Calculations on chalcopyrite copper gallium diselenide (+1.5% biaxial strain in the (110) plane) with PET-OMat-S+D3(BJ) (machine-learned potential) yield a cell volume per atom of 22 Å³ per atom. In experiments on unstrained CuGaSe2 (I-42d), the volume is 21.76 Å³/atom (293 K, diffraction).

With r²SCAN, we obtain for Ba5Se2SrTe4 in C2/m a crystallographic density D_x of 4.915 g/cc, an average nearest-neighbor distance of 3.359 Å, an a of 8.436 Å, a cell length b of 14.58 Å, a length of lattice vector c of 8.434 Å and a ∠(a, c) of the conventional cell of 110.0 degrees.

Calculations on Cs2SeS2 in Cmc21 with N12 yield a calculated bandgap of 1.2 eV.

With CHGNet 0.3.0 (machine-learned potential), we obtain for Mn3V2O8 in P-1 a cell volume per atom of 14 Å³ per atom. In experiments on Mn3V2O8 (Cmce), the volume is 11.96 Å³/atom (153 K, diffraction).

Calculations on Cs2MgPbTe4 in I-42m with r²SCAN yield an electron band mass of 0.48 m0.

With BEEF-vdW, we obtain for Ni3Ta in Fmmm a cell volume per atom of 13 Å³ per atom. In the lab, Ni3Ta (Pmmn) shows a volume of 12.34 Å³/atom (diffraction).

Calculations on AgLa2Y in P4/mmm with LDA yield a formation energy from the elements of 0.0 eV/atom.

Calculations on C4HfSi3 in R3m with PET-OMAD-S (machine-learned potential) (remark: doubtful: the cell is unstable against strain in DFT) yield an elastic stiffness coefficient c11 of 363.6 GPa, an elastic stiffness coefficient c12 of 108.8 GPa, an elastic stiffness coefficient c13 of 75.84 GPa, an elastic stiffness coefficient c33 of 430.5 GPa and an elastic stiffness coefficient c44 of -21.44 GPa.

Calculations on HgNiRhSc in F-43m with PBEsol yield a formation energy from the elements of -0.4 eV/atom.

With r²SCAN+D3(BJ), we obtain for HfTa2C2 in Immm a density of states within about 0.4 eV of the Fermi energy of 0.293 states/eV per atom.

Calculations on AlCdMgPt2 in I-4m2 with optPBE-vdW yield a calculated bandgap of 0.0 eV.

With PBEsol, we obtain for Al2In2Sb5Tl in Imm2 (at 3 GPa) (remark: without LO-TO splitting) a maximum zone-center phonon frequency (no LO-TO splitting) of 327 cm^-1.

With PBEsol, we obtain for indium phosphide in I4/m (at 0.5 GPa) (remark: without LO-TO splitting) a maximum zone-center phonon frequency (no LO-TO splitting) of 359 cm^-1. In experiments on InP (zinc blende (B3), F-43m) at ambient pressure, the highest zone-centre phonon is 306.9 cm⁻¹ (confocal micro-Raman).

With PBEsol, we obtain for NNiSr2Zn in P4/mmm a density of states within about 0.2 eV of the Fermi energy of 0.683 states/eV per atom, a G_VRH of 33.28 GPa, an aggregate Young's modulus Y (VRH) of 84.91 GPa, an elastic stiffness coefficient c11 of 109.0 GPa, an elastic stiffness coefficient c12 of 16.20 GPa and an elastic stiffness coefficient c13 of 34.40 GPa.

With r²SCAN, we obtain for MoAs2 in C2/m (started as C2/m) (remark: without LO-TO splitting) a maximum zone-center phonon frequency (no LO-TO splitting) of 303 cm^-1.

With HSE06, we obtain for Cu3NbRu3Ta2Ti3 in Cmm2 a cell volume per atom of 15 Å³ per atom.

With SG4, we obtain for Cu2HgSSnTe3 in Cm (at 1.5 GPa) a cell volume per atom of 26 Å³ per atom.

Calculations on Ag2IrY3 in P-3m1 with LDA yield a formation energy from the elements of -0.5 eV/atom.

Calculations on TiCr2Mn in F-43m with r²SCAN yield a minimum optical phonon frequency ω_min at the Γ point (imaginary modes negative) of 264.0 cm^-1.

With LDA, we obtain for Ca2Cl2SiSr in Immm a formation energy from the elements of -1.5 eV/atom.

Calculations on CaInNY2 in P4/mmm with LDA (VWN) yield a density of states within about 0.2 eV of the Fermi energy of 0.250 states/eV per atom.

With PBEsol+D3, we obtain for I6LiNaZn2 in Cm an electron band mass of 0.34 m0.

With HSE12, we obtain for IrPtVW in Pmmm a minimum optical phonon frequency ω_min at the Γ point (imaginary modes negative) of 93.73 cm^-1.

With r²SCAN, we obtain for AcClS in F-43m (+1% biaxial strain in the (111) plane) a cell volume per atom of 30 Å³ per atom.